Computed values

Q: What does PBEsol give for Ti2Pt3 (space group Cmcm) (+2.4% uniaxial strain along [001])?
A: The DOS near E$_{F}$ (about ±0.2 eV) is 0.634 states/eV per atom, the E$_{strained}$ − E$_{unstrained}$ is 6.550 meV/atom and the longitudinal stress in uniaxial tension (+) or compression (−) is 5.960 GPa.

Task: estimate the PET-OMat-S (machine-learned potential) result for Co4Pt5Ni (space group P2/m).
Answer: Hill shear modulus 95.91 GPa, Young's modulus (Voigt–Reuss–Hill average) 240.8 GPa, Poisson's ratio (Hill) 0.255, longitudinal acoustic velocity (polycrystalline average) 4.308 km/s, v$_{t}$ (polycrystal) 2.470 km/s and Debye temperature from elastic constants 343.8 K

Q: What does MACE-MPA-0 (machine-learned potential) give for ReCa$_{2}$O$_{4}$ (space group No. 139)?
A: The volume is 13 Å³ per atom.

Q: What does LDA give for In$_{6}$O (space group No. 166)?
A: The DOS near E$_{F}$ (about ±0.4 eV) is 0.375 states/eV per atom.

Q: What does SevenNet-0 (machine-learned potential) give for Co2Al3 (space group P-3m1)?
A: The lowest q = 0 optical phonon frequency ν$_{opt}$ (minus sign if imaginary) is 170.4 cm-1.

Q: What does SevenNet-l3i5+D3(BJ) (machine-learned potential) give for Sn$_{2}$SiGeO$_{8}$ (space group No. 119)?
A: The lowest q = 0 optical phonon frequency ν$_{opt}$ (minus sign if imaginary) is 112.8 cm-1.

Q: What does MS-PBEl give for rubidium uranate (space group No. 65) (remark: doubtful)?
A: The conduction-band effective mass is 8.18 m₀.

Q: What does HSE06 give for MnNaAsO$_{4}$ (space group No. 82) (120° spiral magnetic order)?
A: The highest spin magnetic moment among all atomic sites is 4.502 μB and the relative total energy (ferromagnetic start = 0) is -2.240 meV per Mn atom.

Q: What does LDA give for ScSiTe$_{3}$ (space group No. 162) (remark: without LO-TO splitting)?
A: The highest Γ-point phonon frequency is 518 cm-1.

Task: estimate the HSEsol result for NbRh (space group Pmma).
Answer: DOS near E$_{F}$ (about ±0.4 eV) 0.687 states/eV per atom

Task: estimate the PET-OMAD-S (machine-learned potential) result for CdPb4S5 (space group I4/mmm) (+2% uniaxial strain along [100], other dimensions held).
Answer: E$_{strained}$ − E$_{unstrained}$ 2.449 meV/atom and longitudinal stress in uniaxial tension (+) or compression (−) 1.577 GPa

Task: estimate the r²SCAN result for Ag$_{2}$Ba (space group No. 74) (same cell size and shape as BaZn$_{2}$).
Answer: nearest-neighbor distance averaged over all atoms 2.922 Å and Ag-site bond length averaged over the 4 nearest neighbours 2.829 Å

Task: estimate the PET-OMat-S (machine-learned potential) result for AuScS$_{2}$ (space group No. 166).
Answer: volume 19 Å³ per atom

Q: What does SevenNet-l3i5+D3(BJ) (machine-learned potential) give for PtTiZr$_{2}$S$_{8}$ (space group No. 10) (+1.2% [010] uniaxial strain)?
A: The E$_{strained}$ − E$_{unstrained}$ is 1.036 meV/atom and the longitudinal stress in uniaxial tension (+) or compression (−) is 1.409 GPa.

Q: What does PBEsol give for NaRuO3 (space group R-3c) (remark: not the ground state; doubtful)?
A: The magnetization M is 0.1 μ_B/atom.

Task: estimate the optB88-vdW result for BaHOBr (space group No. 186).
Answer: volume 24 Å³ per atom

Q: What does HSE06 give for stillwellite-type lead borophosphate (P = 6 GPa)?
A: The calculated energy gap is 6.2 eV.

Q: What does r²SCAN give for Al$_{6}$Ag$_{2}$NiRu (space group No. 38)?
A: The enthalpy of formation is -0.2 eV atom⁻¹.

Q: What does rev-vdW-DF2 give for InAlPt (space group No. 129)?
A: The DOS near E$_{F}$ (about ±0.2 eV) is 0.383 states/eV per atom.

Q: What does PBEsol give for Ni$_{4}$PtRu$_{2}$Mn (space group No. 123)?
A: The magnetization M is 0.2 μ_B/atom.

Task: estimate the r²SCAN result for PbB$_{2}$SnO$_{6}$ (space group No. 148) (remark: doubtful: two programs disagree under PBEsol).
Answer: directionally averaged hole effective mass (harmonic mean) 1.897 m₀

Task: estimate the r²SCAN result for cadmium metaniobate (space group No. 60).
Answer: crystallographic density D$_{x}$ 5.816 g/cm³, nearest-neighbor distance averaged over all atoms 1.909 Å, cell parameter a 14.86 Å, b-axis length 5.893 Å, unit cell dimension c 5.141 Å and Cd-site bond length averaged over the 6 nearest neighbours 2.300 Å
When it is measured, the density is 5.93 g/cm³ (single crystal, 290 K) and a = 14.782 Å (powder X-ray diffraction, on the paper's own axes).

Task: estimate the r²SCAN result for barium stannate (space group No. 148) (P = 10 GPa).
Answer: conduction-band effective mass 0.38 m₀
Experiment gives BaSnO3 (cubic perovskite, Pm-3m) an electron mass of 0.19 m_e (film, 1.6e+19 carriers per cm³, at or below this carrier density).

Task: estimate the PBEsol result for V$_{3}$GeN (space group No. 63) ((001) biaxial strain, ε = +1.2%).
Answer: volume 12 Å³ per atom